With HSE06, we obtain for TaCrBa2O6 (Fm-3m) (remark: not the ground state) a computed bandgap of 3.87 eV.
With HISS, we obtain for InPS3Se (P1) (-1.5% uniaxial strain parallel to [001]) a computed bandgap of 3.60 eV.
With HSE06, we obtain for Al2GaB2N5 (Imm2) a computed bandgap of 4.03 eV.
Calculations on AlGaZn2Y (Imm2) with PBEsol yield a computed bandgap of 0.00 eV.
With PBEsol, we obtain for zinc-blende InP (F-43m) (+3.6% shear strain between [110] and [001]) a computed bandgap of 0.43 eV. Experimentally, unstrained InP (sphalerite, F-43m) has a band gap of 1.35 eV (at Γ).
Calculations on Mo4Cu3Pt (Fmm2) with HSE06 yield a computed bandgap of 0.00 eV.
Calculations on 15R-ZnS with LDA yield a computed bandgap of 1.93 eV. Measurements on ZnS (phase not stated) find a band gap of 3.7 eV (0 K).
With HSE06, we obtain for FrCs2I3Br6 (C2/m) (on the lattice of FrCs2I3Cl6) a computed bandgap of 2.74 eV.
Calculations on In2Au (I4/mcm) with HSE06 yield a computed bandgap of 0.00 eV. Experiment gives In2Au (Fm-3m) a band gap of 0 eV (a metal, no gap).
Calculations on Ga3P2As (P3m1) (-3% biaxial strain in the (0001) plane) with HSE06 yield a computed bandgap of 1.69 eV.
With HSE06, we obtain for ordered BaSe0.75Te0.25 (Pmmm) a computed bandgap of 2.60 eV.
With HSE06, we obtain for Cu2YAs2 (P-3m1) a computed bandgap of 0.00 eV.
Calculations on W3V2Hf2 (R-3m) (constrained to the Ti2V2W3 lattice) with PBEsol yield a computed bandgap of 0.00 eV.
Calculations on Pt3Ru (I4/mmm) with HSE06 yield a computed bandgap of 0.00 eV.
Calculations on Ti4Mo (I4/m) with WC yield a computed bandgap of 0.00 eV.
Calculations on HfTi2Os3Al6 (Imm2) with HSE06 yield a computed bandgap of 0.58 eV.
Calculations on AlNi7 (I4/mmm) (under biaxial strain of +1.5% in the (100) plane) with HSE06 yield a computed bandgap of 0.00 eV.
Calculations on SnZnSSe (R-3m) with HSE06 yield a computed bandgap of 0.00 eV.
Calculations on Ni2Pt3RuW2 (Fmmm) with r2SCAN-L yield a computed bandgap of 0.00 eV.
Calculations on BaSbO3 (R-3) with r2SCAN+rVV10 yield a computed bandgap of 1.03 eV. Experimentally, BaSbO3 (breathing-distorted cubic perovskite, Fm-3m) has a smallest direct gap of 2.54 eV (powder, 300 K, diffuse reflectance spectroscopy).
Calculations on Rh2LaBaGe2 (P4mm) with PBEsol+DMFT yield a computed bandgap of 0.00 eV.
With r2SCAN+rVV10, we obtain for Cd2Zn (Fm-3m) a computed bandgap of 0.00 eV.
Calculations on ordered BaS0.5Se0.5 (R-3m) with PBEsol yield a computed bandgap of 1.89 eV.
Calculations on Sn6SiO8 (F-43m) with PBEsol yield a computed bandgap of 1.29 eV.